Calculated properties

## Ni5In (Cmmm)
r²SCAN+rVV10 results
ΔH_f: 0.0 eV atom⁻¹

## rhombohedral Al3RuNb2 (R-3m)
GGA-PBEsol results
atomic volume: 15 A^3/atom

## CuPb2As3 (Cc), +3% biaxial strain in the (010) plane, other dimensions held
GGA-PBEsol results
wavenumber of the lowest-lying optical phonon at the Brillouin zone centre (negative if imaginary): 37.02 cm^-1

## Ta6RuCo (Pm-3)
PET-OMat-S (machine-learned potential) results
ΔH_f: -0.1 eV atom⁻¹

## tetragonal GaGe2Sb (I-42d), under 1.5 GPa pressure
MACE-MPA-0 (machine-learned potential) results
remark: without LO-TO splitting
ω_max(Γ): 257 cm^-1

## tetragonal GeO2 (I4/m)
GGA-PBEsol results
remark: without LO-TO splitting
ω_max(Γ): 799 cm^-1
observed: GeO2 (rutile, P42/mnm): highest zone-centre phonon 870 cm⁻¹ (single crystal, B2g, Raman)

## trigonal Al2InP2Sb (P3m1), (0001) biaxial strain, ε = +3.6%
DFT-LDA results
mean density of states in a window of roughly ±0.2 eV centred on E_F: 0.079 states/eV per atom
ΔE vs. the undeformed cell: 21.37 meV per atom
average in-plane normal stress (+ tensile, − compressive): 3.971 GPa

## monoclinic In2GaP2Bi (Cm)
GGA-PBEsol results
remark: doubtful: two programs disagree under PBEsol
average κ_L at room temperature: 4.068 W/(m K)
mean phonon thermal conductivity κ_ph at room temperature, excluding phonon-isotope scattering: 4.080 W/(m K)

## cubic Ni2Ta (Fd-3m)
HSE06 hybrid DFT results
wavenumber of the lowest-lying optical phonon at the Brillouin zone centre (negative if imaginary): 72.79 cm^-1

## cubic InPdZr6 (Pm-3)
HSE06 hybrid DFT results
wavenumber of the lowest-lying optical phonon at the Brillouin zone centre (negative if imaginary): 96.30 cm^-1

## hexagonal Ga5Pd (P-62m)
HSE06 hybrid DFT results
remark: doubtful
mean density of states in a window of roughly ±0.2 eV centred on E_F: 0.299 states/eV per atom

## hexagonal HfC2 (P6/mmm), lattice fixed to that of HfB2
GGA-PBEsol results
mean density of states in a window of roughly ±0.2 eV centred on E_F: 0.298 states/eV per atom
Fermi-surface average of v_F: 8.278 10⁵ m/s

## Fe3PdC (Pm-3m)
rVV10 results
ΔH_f: 0.1 eV atom⁻¹

## orthorhombic InCuHfMg (Imm2)
GGA-PBEsol results
a-axis lattice constant: 4.695 Å
lattice parameter b: 4.697 Å
lattice parameter c: 6.656 Å
ρ_calc: 8.625 g/cc
average nearest-neighbor distance ⟨d_NN⟩: 2.877 Å
average distance d_avg from In to the 8 nearest atoms: 2.878 Å

## cubic V3TaC4 (Pm-3m)
PET-OMAD-S (machine-learned potential) results
atomic volume: 9 A^3/atom

## Nb2FePtSn2 (I-42d)
PET-OMat-S (machine-learned potential) results
VRH shear modulus G: 64.60 GPa
Hill-averaged Young's modulus: 171.7 GPa
elastic stiffness coefficient c11: 261.2 GPa
elastic stiffness coefficient c12: 128.4 GPa
elastic stiffness coefficient c13: 116.1 GPa
elastic stiffness coefficient c33: 263.8 GPa

## monoclinic SbNO (Cc), (001) biaxial strain, ε = +0.5%
HSE06 hybrid DFT results
theoretical E_gap: 2.7 eV

## tetragonal NiMg (P4/mmm)
MS2 results
ΔH_f: -0.1 eV atom⁻¹

## hcp Pt (P63/mmc)
DFT-LDA results
atomic volume: 15 A^3/atom
observed: Pt (Fm-3m): volume 15.09 Å³/atom (diffraction)

## tetragonal V2TiScP2 (I4mm)
OFR2 results
mean density of states in a window of roughly ±0.2 eV centred on E_F: 0.383 states/eV per atom

## tetragonal Mo2W (P4/mmm), lattice fixed to that of TaMo2
HSE06 hybrid DFT results
mean density of states in a window of roughly ±0.2 eV centred on E_F: 0.393 states/eV per atom

## TiNbRu2 (P4/mmm), +2.4% shear strain between [100] and [001]
HSE12 results
theoretical E_gap: 0.0 eV

## orthorhombic MoZrS4 (Pmmn), +3.6% strain along [100], no Poisson relaxation
rVV10 results
mean density of states in a window of roughly ±0.4 eV centred on E_F: 0.631 states/eV per atom
ΔE vs. the undeformed cell: 12.25 meV per atom
applied uniaxial stress (σ > 0 for tension): 4.914 GPa

## orthorhombic GaRuMg (Pmmm), (100) biaxial strain, ε = +1.6%
SG4 results
remark: without LO-TO splitting
ω_max(Γ): 310 cm^-1

## orthorhombic Zr2SrBaO6 (Imm2)
HLE16 results
mean high-frequency relative permittivity: 4.356
n_avg (long-wavelength limit, mean over directions): 2.087

## cubic LiRb2Sb (F-43m)
GGA-PBEsol results
remark: without LO-TO splitting
ω_max(Γ): 181 cm^-1

## TaVN2 (Pmm2)
HSE06 hybrid DFT results
atomic volume: 10 A^3/atom

## monoclinic Cd2BaC3N6 (C2/m)
r2SCAN meta-GGA results
atomic volume: 15 A^3/atom

## tetragonal AuK5O2S (P4/mmm)
GGA-PBEsol results
ΔH_f: -1.1 eV atom⁻¹

## trigonal Nb2Ta3TiC3 (P3m1)
PET-OMat-S (machine-learned potential) results
bulk modulus: 208 GPa

## tetragonal TaTl2FrO4 (I-42m)
DFT-LDA results
atomic volume: 21 A^3/atom

## spinel ZnGa2O4 (Fd-3m), -1.5% uniaxial strain along [111], other dimensions held
PET-OMat-S (machine-learned potential) results
ΔE vs. the undeformed cell: 2.324 meV per atom
applied uniaxial stress (σ > 0 for tension): -4.635 GPa